Within r2SCAN meta-GGA, double perovskite Sr<sub>2</sub>CaIrO<sub>6</sub> is found to have an energy above hull of 0.0 meV/atom, a cohesive energy of 5.35 eV/atom, a density of 6.07 g/cm³ and a formation energy with spin-orbit coupling of -2.375 eV/atom.
Within r2SCAN meta-GGA, ScAu<sub>2</sub>In in P4/mmm is found to have a mean Bader basin volume (Sc) of 10.5 Å³, a mean Bader basin volume (Au) of 24.5 Å³ and a mean Bader basin volume (In) of 19.4 Å³.
CsHg2 in Imma was studied in r2SCAN meta-GGA, where its bulk modulus equals 12 GPa.
Within r2SCAN meta-GGA, Mg5InGa4 in P4/mmm is found to have an absorption of a small sphere in water (400 to 700 nm) of 11 μm²/μm³ and an absorption of a small sphere in water (700 to 1350 nm) of 0.42 μm²/μm³.
BaSrSn2Bi in Imm2 was studied in r2SCAN+rVV10, where its resistivity times mean free path along worst axis equals 42.4 ×10⁻¹⁶ Ω m².
When RbTiO(PO4) (Pna21) is measured, the refractive index is 1.7749 (single crystal, at 1064.4 nm, middle principal value, 298 K) and the refractive index is 1.7943 (at 589 nm, least principal value). RbTiO(PO<sub>4</sub>) in Pna2<sub>1</sub> was studied in r2SCAN shifted to the HSE06 gap, where its refractive index at 589 nm (along a) equals 1.83, its refractive index at 589 nm (along b) equals 1.83 and its refractive index at 589 nm (along c) equals 1.91.
Ag2BiCl5 in C2/c was studied in r2SCAN shifted to the HSE06 gap+SOC, where its refractive index at 589 nm (at 23° from c) equals 2.27, its refractive index at 589 nm (at 42° from a) equals 2.32 and its refractive index at 589 nm (along b) equals 2.37.
Ti<sub>3</sub>Pt<sub>2</sub>Zn<sub>2</sub> in Cmmm was studied in r2SCAN meta-GGA, where its mean Bader charge (Ti) equals 1.31 e, its mean Bader charge (Pt) equals -1.54 e and its mean Bader charge (Zn) equals -0.43 e.
Measurements on BaAl2Ge2 (I4/mmm) find a volume of 23.56 Å³/atom (diffraction). BaAl<sub>2</sub>Ge<sub>2</sub> in I4/mmm was studied in r2SCAN meta-GGA, where its volume equals 23 Å³/atom.
Within r2SCAN+U, BiFe<sub>2</sub>GaO<sub>6</sub> in C2/c is found to have a nearest neighbours (Ga–O) of 1.81 Å, a nearest neighbours (Fe–O) of 1.90 Å and a nearest neighbours (Bi–O) of 2.35 Å.
Within r2SCAN+rVV10, K<sub>2</sub>RuONI<sub>5</sub> in Pnma is found to have a mean Bader charge (K) of 0.85 e, a mean Bader charge (Ru) of 0.83 e, a mean Bader charge (O) of -0.40 e, a mean Bader charge (N) of 0.17 e and a mean Bader charge (I) of -0.46 e.
Within r2SCAN+rVV10, Na2PbGeBr6 in R3 is found to have a volume of 31 Å³/atom.
Within r2SCAN meta-GGA, Hf<sub>2</sub>RhAu<sub>3</sub> in P4mm is found to have a computed band gap of 0.0 eV.
Ni5GeSb in P4/mmm was studied in r2SCAN meta-GGA, where its resistivity times mean free path along worst axis equals 15.4 ×10⁻¹⁶ Ω m².
Within r2SCAN meta-GGA, NbVW<sub>4</sub>Mo<sub>2</sub> in P-4m2 is found to have a mean interband ε2 from 800 to 2500 nm of 32.
Within r2SCAN meta-GGA, V<sub>2</sub>C in Pnma is found to have an interband ε2 (3 eV) of 21 and an interband ε2 (5 eV) of 8.9.
Within r2SCAN meta-GGA, Sc4Au2ZnGa in R-3m is found to have a nearest neighbours (Sc–Au) of 2.83 Å, a nearest neighbours (Sc–Ga) of 2.91 Å and a nearest neighbours (Sc–Zn) of 2.92 Å.
FrInPb in P4/nmm was studied in r2SCAN meta-GGA, where its wavelength (dip in reflectance) equals 400 nm and its reflectance (dip in reflectance) equals 45 %.
HfCuGa in P6<sub>3</sub>/mmc was studied in r2SCAN meta-GGA, where its states at Fermi level with spin-orbit coupling equals 0.61 per eV per atom.
Within r2SCAN meta-GGA, Zr<sub>2</sub>RhIrGe<sub>2</sub> in Pmc2<sub>1</sub> is found to have a field gradient Vzz (Rh) of -3.18 ×10²¹ V/m² and a field gradient's asymmetry (Rh) of 0.63.
WMo<sub>3</sub>Te<sub>4</sub>Se<sub>4</sub> in P3m1 was studied in r2SCAN+rVV10, where its electrons per atom (filled shells, Te 5p) equals 4.0, its band centre from the valence band top (filled shells, Te 5p) equals -3.13 eV, its electrons per atom (filled shells, Se 4p) equals 4.2 and its band centre from the valence band top (filled shells, Se 4p) equals -3.80 eV.
Within r2SCAN+U, Cu2PuO2(PO4)2 in C2/m is found to have a formation energy of -2.2 eV/atom.
Within r2SCAN meta-GGA, Tl<sub>3</sub>Sc<sub>3</sub>HfS<sub>8</sub> in R-3m is found to have a field gradient Vzz (Hf) of 1.32 ×10²¹ V/m², a field gradient's asymmetry (Hf) of 0.00, a quadrupole coupling size (Hf) of 107 MHz and a highest NQR line (Hf) of 23.0 MHz.
Pd<sub>6</sub>AuZn<sub>5</sub> in Immm was studied in r2SCAN meta-GGA, where its electrons per atom (filled shells, Pd 4d) equals 9.6, its band centre from the Fermi level (filled shells, Pd 4d) equals -3.06 eV, its electrons per atom (filled shells, Au 5d) equals 9.8, its band centre from the Fermi level (filled shells, Au 5d) equals -4.55 eV, its electrons per atom (filled shells, Zn 3d) equals 10 and its band centre from the Fermi level (filled shells, Zn 3d) equals -7.37 eV.
Within r2SCAN+rVV10, NiSc<sub>7</sub>Br<sub>12</sub> in R-3 is found to have an electron mass (in the ab plane) of 2.6 m_e and an electron mass (along c) of 1.2 m_e.
Ca5Ta4O15 in P-3m1 was studied in r2SCAN meta-GGA, where its electron mass (in the ab plane) equals 0.93 m_e and its electron mass (along c) equals 6.4 m_e.
Within r2SCAN meta-GGA, Ba2AgPtO6 in I4/m is found to have an electrons per atom (filled shells, Ag 4d) of 9.4, a band centre from the Fermi level (filled shells, Ag 4d) of -3.27 eV, an electrons per atom (filled shells, Ba 5p) of 5.9, a band centre from the Fermi level (filled shells, Ba 5p) of -10.99 eV, an electrons per atom (filled shells, Pt 5d) of 7.1 and a band centre from the Fermi level (filled shells, Pt 5d) of -5.27 eV.
Within r2SCAN meta-GGA, Sr<sub>4</sub>Pd<sub>3</sub>P in Pmm2 is found to have a formation energy of -0.8 eV/atom.
Within r2SCAN meta-GGA, tin-119 Mössbauer spectra of PdPtAuSn in I-4m2 is found to have an isomer shift against CaSnO3 or SnO2 (Sn) of 1.43 mm/s, a quadrupole splitting (Sn) of 0.49 mm/s, a field gradient Vzz (Sn) of -5.93 ×10²¹ V/m² and a field gradient's asymmetry (Sn) of 0.00.
Within r2SCAN meta-GGA, Ba3ScTe2O9 in P-3m1 is found to have a colour CIELAB (L*) of 47, a colour CIELAB (a*) of 0.00, a colour CIELAB (b*) of -9 and a colour CIELAB (C*) of 9.
Within r2SCAN meta-GGA, Li4Zn2GeSi in P-6m2 is found to have a computed band gap of 0.0 eV.
Within r2SCAN meta-GGA, Ca<sub>6</sub>Si<sub>2</sub>Sb in Immm is found to have a states at Fermi level with spin-orbit coupling of 0.34 per eV per atom.